Relaxed structures from a DFT study of Re on Al's site in MgAl2O4 (Fd-3m)

They can include metastable forms and reference structures, such as a clean host or a free molecule. Learned potentials proposed many of the starting structures, and made any amorphous part.

A periodic cell (Al51Mg26O104Re, charge +3, atomic moments summing to 1 μB), relaxed in r2SCAN:
182
Lattice="12.1271 4.0424 0 4.0424 0 12.1271 0 -12.1271 4.0424" pbc="T T T"
Mg 9.109 1 1.001
O 1.905 -2.14 1.906
O 9.998 -2.127 1.915
O 4.132 0.092 1.909
O 12.235 0.109 1.918
Al 2.022 -4.04 2.021
Al 8.086 -2.017 2.018
Al 6.068 -0.024 2.014
Al 12.123 2.021 2.021
O 3.933 -4.151 2.132
O 6.172 -1.916 2.126
O 7.97 -0.098 2.129
O 10.206 2.134 2.131
Mg 7.083 -5.044 3.018
Mg 3.037 -1.061 3.023
Mg 11.115 -1.009 3.042
O 6.172 -8.21 3.936
O 3.925 -5.952 3.932
O 12.016 -5.947 3.94
O 2.134 -4.157 3.946
O 10.204 -4.152 3.935
O 7.971 -1.911 3.928
O 6.172 -0.109 3.919
O 12.01 2.126 3.931
Al 8.09 -8.088 4.035
Al 2.02 -6.051 4.018
Al 10.096 -6.064 4.039
Al 4.046 -4.038 4.035
Al 12.093 -4.041 4.014
Al 6.069 -2.029 4.036
Al 8.091 -0.012 4.043
Al 10.107 2.011 4.042
O 4.133 -10.219 4.138
O 1.911 -7.99 4.114
O 1.911 0.071 4.135
O 9.992 -7.969 4.155
O 8.175 -6.173 4.16
O 5.959 -3.946 4.16
O 4.162 -2.137 4.157
O 12.246 -2.14 4.158
O 9.992 0.109 4.158
O 8.191 1.91 4.168
Mg 0.999 -11.126 5.044
Mg 5.11 -7.017 4.985
Mg 13.13 1.014 5.045
Mg 9.084 -3.03 5.053
Mg 5.107 0.943 5.109
Al 1.939 -8.091 5.93
Al 4.042 -10.198 5.974
O 5.914 -10.214 5.958
O 8.189 -7.961 5.954
O 1.933 -6.227 5.965
O 9.988 -6.175 5.953
O 4.167 -3.933 5.955
O 12.234 -3.947 5.955
O 5.956 -2.12 5.952
O 8.181 0.118 5.956
O 10 1.914 5.956
O 3.948 -8.205 6.137
Al 10.11 -8.086 6.058
Al 8.098 -6.06 6.057
Al 6.069 -4.012 6.055
Al 4.043 -2.021 6.064
Al 12.107 -2.014 6.058
Al 10.106 0 6.063
Al 8.106 2.014 6.069
Al 14.143 4.012 6.072
O 2.145 -9.951 6.217
O 12.02 -8.19 6.181
O 6.152 -5.963 6.229
O 7.967 -4.159 6.185
O 2.129 -1.923 6.175
O 10.212 -1.915 6.171
O 3.918 -0.11 6.172
O 12.031 -0.118 6.171
Mg 7.161 -9.182 6.99
Mg 2.978 -4.985 7.018
Mg 11.089 -5.055 7.069
Mg 7.083 -1.014 7.082
O 3.947 -10.033 7.964
O 10.209 -8.199 7.973
O 2.17 -8.133 8.035
O 7.978 -5.955 7.992
O 6.174 -4.114 7.992
O 3.923 -1.905 7.97
O 12.021 -1.91 7.959
O 10.219 -0.109 7.968
Al 1.939 -10.24 8.076
Re 4.042 -8.085 8.085
Al 12.097 -8.117 8.086
O 5.914 -8.037 8.135
Al 6.145 -5.93 8.093
Al 8.114 -4.01 8.084
Al 10.104 -2.011 8.085
Al 4.038 -0.005 8.092
Al 12.121 0.011 8.084
Al 14.143 2.029 8.091
O 12.234 -6.172 8.177
O 4.138 -6.137 8.206
O 10.003 -3.929 8.197
O 8.202 -2.126 8.197
O 5.951 0.114 8.182
O 14.04 0.109 8.208
O 12.241 1.911 8.198
Mg 9.122 -7.073 9.1
Mg 5.048 -2.981 9.104
Mg 9.097 1.009 9.085
Mg 13.051 -2.945 9.179
O 14.06 -6.164 9.94
O 4.136 -7.965 10.032
O 12.245 -7.969 9.985
O 5.94 -6.219 9.952
O 8.191 -3.937 9.988
O 10.006 -2.134 9.995
O 4.152 0.108 9.996
O 12.242 0.098 9.998
O 14.04 1.916 10.001
Al 12.114 -6.068 10.112
Al 10.102 -4.042 10.111
Al 8.089 -2.02 10.106
Al 6.062 -0.003 10.107
Al 14.145 0.024 10.113
Al 12.127 2.017 10.108
O 6.152 -9.943 10.205
O 7.977 -8.181 10.214
Al 6.145 -8.079 10.239
Al 4.043 -5.972 10.195
O 10.223 -5.952 10.216
O 12.022 -4.166 10.215
O 3.953 -4.135 10.218
O 6.18 -1.902 10.221
O 14.299 -1.913 10.211
O 7.977 -0.109 10.209
O 10.214 2.126 10.212
Mg 11.128 -9.097 11.116
Mg 7.085 -5.044 11.126
Mg 11.103 -1 11.126
Mg 15.156 3.039 11.122
Mg 2.975 -9.153 11.184
O 7.966 -9.988 12.011
O 14.253 -8.181 12.009
O 3.952 -5.95 12.032
O 12.036 -5.954 12.009
O 10.22 -4.158 12.014
O 7.977 -1.918 12.013
O 6.179 -0.105 12.023
O 14.272 -0.115 12.01
O 12.011 2.125 12.03
O 6.174 -8.18 12.055
Al 10.116 -6.063 12.13
Al 12.122 -4.039 12.133
Al 6.064 -2.021 12.127
Al 8.084 -0.026 12.101
Al 10.111 2.012 12.104
O 4.16 -10.217 12.238
Al 6.065 -10.118 12.152
Al 8.119 -8.086 12.155
O 10.008 -7.975 12.234
O 8.196 -6.18 12.229
Al 4.044 -4.016 12.153
O 5.948 -3.937 12.232
O 14.04 -3.917 12.233
O 4.151 -2.124 12.241
O 12.243 -2.125 12.224
Al 14.145 -2.012 12.15
O 9.983 0.115 12.244
Mg 9.098 -3.04 13.132
Mg 5.046 -7.066 13.18
Mg 13.129 -7.083 13.151
O 5.946 -10.222 14.038
O 8.207 -7.97 14.04
O 10.001 -6.175 14.04
O 12.238 -3.925 14.031
Al 10.118 -8.086 14.145
Al 8.093 -6.055 14.14
Al 4.034 -10.114 14.156
Al 14.137 -4.041 14.151
O 3.92 -8.199 14.256
O 12.016 -8.203 14.265
O 14.253 -5.953 14.256
O 6.181 -5.947 14.259
Mg 7.081 -9.104 15.117

A periodic cell (Al23Mg12O48Re, charge +4), relaxed in HSE06 with forces of up to 0.13 eV/Å left:
84
Lattice="-8.0847 -4.0424 4.0424 -4.0424 4.0424 8.0847 -4.0424 8.0847 -4.0424" pbc="T T T"
O -5.893 6.159 -1.925
Al -4.043 6.178 -1.909
O -9.992 3.953 -0.083
O -4.138 6.165 -0.086
O -5.942 7.954 -0.119
Al -2.021 2.018 0.024
Al -8.06 4.042 -0.022
Al -6.061 6.064 0
O -3.916 1.91 0.113
O -6.18 4.173 0.119
O -7.985 5.962 0.086
Mg -6.992 9.18 0.912
Mg -7.03 0.992 1.016
Mg -11.117 5.109 1.008
O -10.281 1.837 1.844
O -3.914 0.102 1.903
O -2.132 1.911 1.917
O -8 4.131 1.91
Al -8.08 5.947 1.909
O -6.23 5.968 1.926
Al -2.029 0.025 2.008
Al -4.04 2.021 2.021
Al -6.051 4.016 2.034
O -8.185 -0.09 2.123
Al -9.998 -0.019 2.129
O -5.949 2.13 2.126
O -4.166 3.94 2.14
O -12.208 3.953 2.132
O -9.926 6.249 2.198
O -8.13 8.041 2.182
Mg -5.056 -0.993 2.99
Mg -9.091 2.975 3.034
Mg -4.953 6.991 2.953
O -8.201 -1.888 3.924
O -10.002 -0.091 3.941
O -4.165 2.132 3.93
O -5.959 3.923 3.934
Al -8.083 0 4.042
Al -6.06 2.024 4.019
Al -4.039 4.042 4.04
Al -10.216 5.948 4.045
O -8.14 6.224 3.982
O -9.942 8.039 3.994
Re -8.082 8.087 4.04
O -6.164 0.09 4.143
Al -12.147 4.042 4.064
O -10.214 4.132 4.124
O -12.039 5.963 4.14
O -6.223 8.132 4.09
O -8.026 9.947 4.101
O -7.965 1.888 4.16
Mg -11.11 0.992 5.096
Mg -7.002 4.979 5.123
Mg -11.212 9.179 5.132
O -12.005 4.173 5.944
O -10.199 5.968 5.894
O -8.031 8.131 5.902
Al -6.171 0.019 5.955
O -7.982 0.09 5.961
O -6.16 1.861 5.965
O -3.932 4.161 5.961
Al -8.107 2.024 6.065
Al -10.091 4.017 6.073
Al -12.125 6.064 6.063
O -10 2.131 6.176
O -8.191 3.924 6.166
O -14.05 6.159 6.232
O -5.963 6.222 6.162
O -12.244 7.954 6.183
Mg -5.123 3.106 7.002
Mg -9.136 -0.992 7.069
Mg -9.171 6.991 7.171
O -8.196 2.132 7.96
O -9.986 3.94 7.958
O -12.21 6.165 7.987
Al -10.104 2.021 8.085
Al -8.085 4.042 8.087
Al -14.032 6.178 8.082
O -10.222 0.102 8.211
O -12.012 1.911 8.209
O -6.164 4.161 8.193
O -10.208 1.912 9.994
Al -10.117 0.026 10.096
Al -12.102 2.019 10.104

A periodic cell (Al23Mg12O48Re, charge +3, net moment 1 μB), relaxed in HSE06 with forces of up to 0.15 eV/Å left:
84
Lattice="-8.0847 -4.0424 4.0424 -4.0424 4.0424 8.0847 -4.0424 8.0847 -4.0424" pbc="T T T"
Al -4.04 6.144 -1.939
O -5.917 6.173 -1.913
O -9.993 3.967 -0.094
O -4.14 6.171 -0.089
O -5.944 7.964 -0.11
Al -2.02 2.015 0.022
Al -8.064 4.047 -0.017
Al -6.061 6.064 0
O -3.918 1.91 0.114
O -6.179 4.163 0.109
O -7.983 5.957 0.089
Mg -7.027 9.151 0.944
Mg -7.046 1 1.013
Mg -11.127 5.097 1.011
O -3.917 0.106 1.905
O -10.233 1.857 1.859
O -2.128 1.91 1.918
O -7.995 4.139 1.902
Al -8.083 5.983 1.939
O -6.206 5.954 1.912
Al -2.025 0.018 2.017
Al -4.04 2.021 2.021
Al -6.056 4.025 2.025
O -8.201 -0.094 2.121
Al -10.035 -0.005 2.14
O -5.952 2.133 2.124
O -12.213 3.946 2.14
O -4.163 3.937 2.137
O -8.168 7.972 2.115
O -9.975 6.228 2.183
Mg -5.051 -1.002 2.994
Mg -9.08 2.988 3.031
Mg -4.967 6.996 2.953
O -8.201 -1.893 3.922
O -4.163 2.132 3.928
O -5.959 3.927 3.932
O -8.172 6.159 3.925
O -9.995 -0.095 3.959
Al -8.083 0 4.042
Al -6.06 2.028 4.02
Al -4.041 4.041 4.039
Al -10.178 5.939 4.039
O -9.931 8.043 4.003
Re -8.083 8.085 4.042
O -6.171 0.095 4.125
Al -12.144 4.037 4.059
O -10.214 4.118 4.136
O -12.021 5.96 4.147
O -6.234 8.127 4.082
O -7.964 1.893 4.162
O -7.993 10.011 4.159
Mg -11.114 1.002 5.09
Mg -7.027 5 5.101
Mg -11.199 9.173 5.131
Al -6.13 0.005 5.944
O -12.005 4.17 5.949
O -10.196 5.963 5.905
O -7.964 0.094 5.963
O -6.153 1.865 5.962
O -3.936 4.163 5.955
O -7.998 8.198 5.969
Al -8.093 2.02 6.068
Al -10.09 4.02 6.075
Al -12.125 6.064 6.063
O -9.994 2.129 6.18
O -8.187 3.922 6.171
O -14.055 6.164 6.222
O -5.969 6.22 6.164
O -12.245 7.957 6.178
Mg -5.096 3.085 7.026
Mg -9.119 -1 7.072
Mg -9.138 7.018 7.141
O -8.193 2.131 7.966
O -9.987 3.939 7.964
O -12.229 6.167 7.98
Al -10.104 2.021 8.085
Al -8.082 4.044 8.088
Al -14.072 6.188 8.088
O -10.22 0.104 8.205
O -12.015 1.911 8.203
O -6.164 4.158 8.194
O -10.213 1.914 9.989
Al -10.118 0.022 10.094
Al -12.114 2.022 10.101

A periodic cell (Al23Mg12O48Re, charge +2, net moment 2 μB), relaxed in HSE06 with forces of up to 0.19 eV/Å left:
84
Lattice="-8.0847 -4.0424 4.0424 -4.0424 4.0424 8.0847 -4.0424 8.0847 -4.0424" pbc="T T T"
Al -4.03 6.148 -1.954
O -5.923 6.172 -1.918
O -9.981 3.956 -0.102
O -4.147 6.177 -0.092
O -5.954 7.964 -0.111
Al -2.023 2.02 0.009
Al -8.063 4.043 -0.02
Al -6.061 6.064 0
O -3.924 1.911 0.11
O -6.169 4.163 0.11
O -7.975 5.95 0.092
Mg -7.049 1.007 1.012
Mg -11.128 5.073 0.998
Mg -7.035 9.139 0.962
O -3.924 0.107 1.906
O -10.22 1.891 1.904
O -2.133 1.912 1.912
O -7.981 4.129 1.898
O -6.2 5.955 1.918
Al -2.027 0.013 2.016
Al -4.04 2.021 2.021
Al -6.054 4.029 2.026
Al -8.093 5.979 1.955
O -8.184 -0.098 2.13
Al -10.032 0.009 2.093
O -5.947 2.131 2.13
O -4.157 3.936 2.136
O -12.227 3.956 2.144
O -9.988 6.194 2.138
O -8.176 7.953 2.107
Mg -5.052 -1.007 3.009
Mg -9.08 3.012 3.044
Mg -5.002 7.031 2.994
O -8.203 -1.901 3.921
O -9.995 -0.098 3.941
O -4.157 2.131 3.931
O -5.954 3.926 3.935
O -8.214 6.109 3.909
O -10.017 7.954 3.948
Al -8.083 0 4.042
Al -6.058 2.022 4.033
Al -4.039 4.042 4.041
Al -10.17 5.979 4.031
Re -8.084 8.083 4.041
O -6.171 0.098 4.144
Al -12.145 4.042 4.062
O -10.227 4.129 4.144
O -12.033 5.95 4.15
O -6.149 8.216 4.136
O -7.962 1.901 4.163
O -7.951 10.059 4.176
Mg -11.113 1.007 5.076
Mg -7.043 5.015 5.082
Mg -11.163 9.139 5.09
O -10.206 5.955 5.924
Al -6.133 -0.009 5.992
O -7.981 0.098 5.954
O -6.157 1.872 5.967
O -12.014 4.163 5.956
O -3.933 4.159 5.956
O -7.989 8.217 5.977
Al -8.091 2.022 6.067
Al -10.098 4.029 6.071
Al -12.125 6.064 6.063
O -9.995 2.131 6.178
O -8.19 3.926 6.171
O -14.044 6.172 6.203
O -5.965 6.212 6.16
O -12.236 7.964 6.171
Mg -5.08 3.069 7.045
Mg -9.116 -1.007 7.073
Mg -9.13 7.031 7.122
O -8.193 2.131 7.968
O -9.989 3.936 7.968
O -12.217 6.177 7.977
Al -10.104 2.021 8.085
Al -8.084 4.043 8.086
Al -14.079 6.149 8.095
O -10.219 0.107 8.201
O -12.015 1.911 8.201
O -6.169 4.159 8.192
O -10.213 1.912 9.992
Al -10.109 0.013 10.098
Al -12.116 2.02 10.102

A periodic cell (Al23Mg12O48Re, charge +1, net moment 3 μB), relaxed in HSE06:
84
Lattice="-8.0847 -4.0424 4.0424 -4.0424 4.0424 8.0847 -4.0424 8.0847 -4.0424" pbc="T T T"
Al -4.017 6.123 -1.959
O -5.927 6.168 -1.917
O -9.975 3.949 -0.111
O -4.152 6.185 -0.083
O -5.96 7.965 -0.111
Al -2.021 2.021 0.004
Al -8.062 4.042 -0.021
Al -6.061 6.064 0
O -3.926 1.91 0.112
O -6.163 4.162 0.11
O -7.971 5.942 0.082
Mg -7.058 1.009 1.014
Mg -11.133 5.044 0.991
Mg -7.055 9.118 0.982
O -3.927 0.106 1.908
O -10.198 1.926 1.926
O -2.134 1.909 1.911
O -7.972 4.136 1.892
O -6.196 5.959 1.917
Al -2.024 0.004 2.019
Al -4.04 2.021 2.021
Al -6.056 4.039 2.023
Al -8.106 6.003 1.958
O -8.227 7.939 2.041
O -8.177 -0.103 2.142
Al -10.046 0.023 2.079
O -5.947 2.134 2.131
O -4.153 3.936 2.134
O -10.009 6.159 2.116
O -12.235 3.949 2.15
Mg -5.055 -1.009 3.017
Mg -5.022 7.052 3.014
Mg -9.074 3.04 3.051
O -8.201 -1.912 3.924
O -9.983 -0.103 3.948
O -4.155 2.133 3.93
O -5.951 3.93 3.934
O -8.229 6.084 3.896
O -10.084 7.939 3.898
Al -8.083 0 4.042
Al -6.06 2.021 4.038
Al -4.039 4.042 4.041
Al -10.167 6.004 4.019
Re -8.082 8.086 4.043
O -6.182 0.103 4.136
Al -12.146 4.042 4.063
O -7.964 1.912 4.16
O -10.233 4.136 4.153
O -12.043 5.942 4.153
O -6.081 8.231 4.186
O -7.937 10.086 4.188
Mg -11.111 1.009 5.067
Mg -7.052 5.029 5.072
Mg -11.143 9.118 5.07
O -7.989 0.103 5.943
O -10.208 5.959 5.929
Al -6.12 -0.023 6.005
O -6.165 1.886 5.96
O -12.015 4.162 5.962
O -3.932 4.155 5.953
O -7.939 8.231 6.043
Al -8.087 2.021 6.065
Al -10.102 4.039 6.069
Al -12.125 6.063 6.063
O -9.994 2.134 6.178
O -8.191 3.93 6.173
O -14.042 6.168 6.198
O -5.958 6.199 6.167
O -12.236 7.965 6.165
Mg -9.108 -1.009 7.07
Mg -5.071 3.056 7.054
Mg -9.11 7.052 7.102
O -8.194 2.133 7.97
O -9.991 3.936 7.972
O -12.208 6.185 7.973
Al -10.104 2.021 8.084
Al -8.084 4.042 8.086
Al -14.084 6.123 8.108
O -10.216 0.106 8.197
O -12.013 1.91 8.199
O -6.172 4.155 8.193
O -10.214 1.909 9.991
Al -10.106 0.004 10.1
Al -12.121 2.021 10.104

A periodic cell (Al23Mg12O48Re, net moment 2 μB), relaxed in HSE06:
84
Lattice="-8.0847 -4.0424 4.0424 -4.0424 4.0424 8.0847 -4.0424 8.0847 -4.0424" pbc="T T T"
Al -4.002 6.123 -1.967
O -5.935 6.176 -1.916
O -9.957 3.96 -0.121
O -4.16 6.197 -0.073
O -5.972 7.969 -0.104
Al -2.02 2.021 -0.002
Al -8.053 4.043 -0.03
Al -6.062 6.064 0
O -3.928 1.909 0.109
O -6.15 4.159 0.104
O -7.963 5.931 0.072
Mg -7.069 1.013 1.013
Mg -11.145 5.017 0.979
Mg -7.071 9.106 1.007
O -3.932 0.108 1.909
O -2.135 1.909 1.911
O -7.962 4.125 1.874
O -6.188 5.951 1.915
Al -2.024 0 2.024
O -10.168 1.945 1.958
Al -4.04 2.021 2.021
Al -6.056 4.043 2.018
Al -8.121 6.004 1.966
O -8.239 7.896 1.996
O -8.171 -0.108 2.148
Al -10.061 0.034 2.062
O -5.945 2.134 2.131
O -4.149 3.934 2.133
O -10.04 6.14 2.084
O -12.246 3.96 2.168
Mg -5.054 -1.013 3.028
Mg -5.048 7.064 3.032
Mg -9.062 3.067 3.063
O -8.203 -1.92 3.922
O -4.153 2.134 3.933
O -5.952 3.933 3.934
O -8.275 6.009 3.852
O -10.135 7.893 3.885
O -9.977 -0.108 3.952
Al -8.083 0 4.042
Al -6.06 2.022 4.043
Al -4.041 4.042 4.044
Al -10.161 6.004 4.003
Re -8.083 8.085 4.042
O -6.188 0.108 4.133
Al -12.155 4.042 4.072
O -7.963 1.92 4.162
O -10.251 4.125 4.163
O -12.054 5.929 4.161
O -6.03 8.277 4.199
O -7.89 10.16 4.232
Mg -11.112 1.013 5.056
Mg -7.074 5.063 5.051
Mg -11.118 9.105 5.052
O -7.993 0.108 5.936
O -10.21 5.951 5.937
Al -6.104 -0.034 6.023
O -6.166 1.889 5.959
O -12.021 4.158 5.974
O -3.932 4.152 5.954
Al -8.082 2.022 6.064
Al -10.107 4.042 6.068
Al -12.125 6.064 6.063
O -7.926 8.274 6.089
O -9.994 2.134 6.18
O -8.191 3.933 6.173
O -14.04 6.176 6.19
O -5.957 6.196 6.168
O -12.229 7.969 6.152
Mg -9.097 -1.013 7.071
Mg -5.049 3.021 7.076
Mg -9.094 7.064 7.078
O -8.192 2.134 7.972
O -9.992 3.934 7.976
O -12.196 6.198 7.965
Al -10.104 2.021 8.085
Al -8.081 4.043 8.083
Al -14.089 6.123 8.123
O -10.216 0.108 8.193
O -12.015 1.909 8.197
O -6.171 4.152 8.192
O -10.214 1.909 9.989
Al -10.1 0 10.101
Al -12.126 2.021 10.105

A periodic cell (Al23Mg12O48Re, charge -1, net moment 1 μB), relaxed in HSE06:
84
Lattice="-8.0847 -4.0424 4.0424 -4.0424 4.0424 8.0847 -4.0424 8.0847 -4.0424" pbc="T T T"
Al -4.003 6.13 -1.977
O -5.95 6.192 -1.911
O -9.939 3.98 -0.144
O -4.177 6.213 -0.065
O -6 7.981 -0.091
Al -2.028 2.025 -0.011
Al -8.045 4.048 -0.049
Al -6.069 6.07 -0.004
O -3.937 1.915 0.098
O -6.138 4.157 0.084
O -7.959 5.923 0.056
Mg -7.085 1.023 1.004
Mg -11.169 4.977 0.959
Mg -7.108 9.095 1.059
O -7.951 4.117 1.848
O -3.944 0.116 1.904
O -2.147 1.915 1.906
O -6.189 5.946 1.903
O -8.303 7.859 1.931
Al -2.035 0.005 2.033
O -10.149 1.99 1.978
Al -4.048 2.026 2.017
Al -6.061 4.047 2.002
Al -8.136 6.008 1.967
Al -10.065 0.071 2.063
O -5.949 2.136 2.127
O -4.152 3.935 2.129
O -10.074 6.1 2.054
O -8.169 -0.105 2.154
O -12.272 3.98 2.189
Mg -5.056 -1.015 3.033
Mg -9.057 3.114 3.071
Mg -5.108 7.085 3.054
O -8.316 5.945 3.812
O -10.196 7.859 3.825
O -8.212 -1.926 3.916
O -4.159 2.136 3.935
O -5.959 3.94 3.928
O -9.974 -0.105 3.958
Al -8.092 0.005 4.036
Al -6.07 2.026 4.042
Al -4.051 4.046 4.041
Al -10.161 6.008 3.991
Re -8.095 8.097 4.033
O -6.211 0.113 4.112
Al -12.177 4.048 4.082
O -7.972 1.935 4.156
O -10.28 4.117 4.177
O -12.072 5.923 4.168
O -5.991 8.319 4.244
O -7.862 10.248 4.266
Mg -11.123 1.023 5.043
Mg -7.095 5.089 5.032
Mg -11.069 9.095 5.02
O -8.015 0.113 5.917
O -6.18 1.895 5.948
O -3.939 4.153 5.948
O -10.224 5.946 5.939
Al -6.12 -0.064 6.007
O -12.043 4.157 5.989
Al -8.085 2.026 6.058
Al -10.126 4.047 6.067
Al -12.132 6.069 6.059
O -12.219 7.981 6.128
O -7.884 8.319 6.137
O -10.001 2.136 6.179
O -8.2 3.94 6.168
O -14.039 6.192 6.178
O -5.963 6.199 6.165
Mg -9.074 7.085 7.02
Mg -9.094 -1.015 7.072
Mg -5.045 3.001 7.083
O -8.193 2.136 7.968
O -9.999 3.935 7.976
O -12.193 6.213 7.951
Al -10.111 2.026 8.08
Al -8.087 4.046 8.076
Al -14.104 6.13 8.125
O -10.223 0.116 8.184
O -12.03 1.915 8.19
O -6.18 4.153 8.189
O -10.222 1.915 9.98
Al -10.095 0.005 10.093
Al -12.139 2.025 10.1

A periodic cell (Al23Mg12O48Re, charge -2), relaxed in HSE06 with forces of up to 0.18 eV/Å left:
84
Lattice="-8.0847 -4.0424 4.0424 -4.0424 4.0424 8.0847 -4.0424 8.0847 -4.0424" pbc="T T T"
Al -3.996 6.135 -1.953
Al -6.077 8.095 -1.983
O -5.948 6.219 -1.87
O -9.889 3.997 -0.156
Al -8.016 4.056 -0.059
Al -2.029 2.003 -0.019
O -7.941 5.911 0.05
Al -6.067 6.087 0.018
O -4.172 6.226 -0.035
O -6.012 7.998 -0.045
O -3.937 1.905 0.095
O -6.113 4.161 0.096
Mg -11.194 4.909 0.933
Mg -7.088 1.012 1.012
Mg -7.138 9.092 1.164
O -8.383 7.811 1.827
O -3.945 0.113 1.91
O -2.148 1.912 1.908
O -7.935 4.125 1.855
O -6.186 5.951 1.916
Al -10.084 0.069 2.043
O -10.12 1.991 2.007
Al -4.045 2.018 2.024
Al -6.053 4.054 2.004
O -10.093 6.027 2.035
Al -8.157 6.012 1.962
O -8.178 -0.128 2.143
O -5.946 2.135 2.123
O -4.143 3.928 2.136
O -12.284 3.997 2.238
Mg -5.049 -1.023 3.054
Mg -9.06 3.137 3.068
Mg -5.128 7.104 3.071
O -10.302 7.81 3.744
O -8.315 6.023 3.813
O -8.22 -1.948 3.907
O -4.163 2.126 3.945
O -5.965 3.943 3.921
O -9.985 -0.128 3.95
Al -8.113 -0.002 4.014
Al -6.088 2.021 4.028
Al -10.166 6.011 3.971
Re -8.165 8.235 3.964
O -6.248 0.109 4.076
O -7.998 1.936 4.13
Al -4.051 4.031 4.054
Al -12.187 4.056 4.112
O -10.272 4.125 4.193
O -12.078 5.911 4.187
O -5.983 8.344 4.258
O -7.79 10.386 4.338
Mg -11.116 1.012 5.04
Mg -7.112 5.099 5.015
Mg -10.963 9.092 4.99
O -8.052 0.109 5.879
O -6.232 1.904 5.896
O -10.212 5.95 5.942
Al -6.143 -0.072 5.984
Al -8.099 2.021 6.04
O -3.936 4.129 5.955
O -12.032 4.161 6.015
Al -10.123 4.054 6.075
Al -12.11 6.087 6.061
O -12.173 7.997 6.116
Al -14.111 8.094 6.051
O -7.869 8.344 6.146
O -10.005 2.135 6.182
O -8.207 3.942 6.162
O -13.998 6.218 6.18
O -5.973 6.185 6.155
Mg -9.057 7.105 7
Mg -9.074 -1.022 7.079
Mg -5.034 2.872 7.094
O -8.182 2.125 7.965
O -9.992 3.927 7.985
O -12.164 6.225 7.956
Al -10.103 2.018 8.083
Al -8.073 4.031 8.077
Al -14.081 6.135 8.132
O -10.217 0.113 8.182
O -12.032 1.905 8.191
O -6.172 4.129 8.191
O -10.219 1.912 9.98
Al -12.147 2.003 10.099

A periodic cell (Al23Mg12O48Re, charge +4), relaxed in DD-RSH-CAM:
84
Lattice="-8.0847 -4.0424 4.0424 -4.0424 4.0424 8.0847 -4.0424 8.0847 -4.0424" pbc="T T T"
O -5.891 6.168 -1.915
Al -4.044 6.184 -1.904
O -9.987 3.949 -0.087
O -4.142 6.17 -0.089
O -5.938 7.955 -0.118
Al -2.02 2.015 0.023
Al -8.057 4.042 -0.025
Al -6.061 6.064 0
O -3.914 1.907 0.117
O -6.185 4.172 0.118
O -7.981 5.957 0.09
Mg -6.992 9.184 0.918
Mg -7.031 0.993 1.017
Mg -11.119 5.104 1.006
O -10.285 1.832 1.839
O -3.912 0.104 1.9
O -2.135 1.908 1.912
O -7.995 4.135 1.905
Al -8.079 5.941 1.904
O -6.232 5.959 1.916
Al -2.032 0.027 2.011
Al -4.04 2.021 2.021
Al -6.048 4.015 2.031
O -8.188 -0.095 2.127
Al -9.992 -0.021 2.135
O -5.946 2.134 2.13
O -12.212 3.949 2.137
O -4.169 3.938 2.143
O -9.922 6.254 2.203
O -8.13 8.044 2.204
Mg -5.057 -0.993 2.991
Mg -9.089 2.98 3.036
Mg -4.959 6.987 2.952
O -8.201 -1.884 3.924
O -9.998 -0.095 3.938
O -4.167 2.135 3.925
O -5.955 3.921 3.931
Al -8.083 0 4.042
Al -6.061 2.027 4.019
Al -4.037 4.042 4.039
Al -10.221 5.942 4.046
O -8.139 6.244 3.984
O -9.92 8.042 3.995
Re -8.082 8.086 4.041
O -6.168 0.095 4.146
Al -12.15 4.042 4.067
O -10.22 4.136 4.129
O -12.035 5.957 4.144
O -6.244 8.129 4.09
O -8.027 9.926 4.099
O -7.965 1.884 4.16
Mg -11.109 0.993 5.094
Mg -7.001 4.983 5.124
Mg -11.206 9.183 5.132
Al -6.177 0.021 5.949
O -12.007 4.172 5.94
O -10.209 5.959 5.893
O -8.032 8.127 5.88
O -7.979 0.095 5.957
O -6.167 1.861 5.958
O -3.929 4.163 5.957
Al -8.107 2.027 6.064
Al -10.094 4.016 6.076
Al -12.125 6.064 6.063
O -9.995 2.135 6.179
O -8.194 3.921 6.17
O -14.04 6.168 6.234
O -5.956 6.223 6.169
O -12.243 7.955 6.187
Mg -5.123 3.102 7.002
Mg -9.134 -0.993 7.068
Mg -9.172 6.987 7.165
O -8.2 2.135 7.958
O -9.982 3.938 7.956
O -12.214 6.17 7.983
Al -10.104 2.021 8.085
Al -8.086 4.042 8.088
Al -14.027 6.185 8.082
O -10.225 0.104 8.213
O -12.008 1.907 8.211
O -6.168 4.163 8.196
O -10.213 1.908 9.99
Al -10.114 0.027 10.093
Al -12.102 2.015 10.105
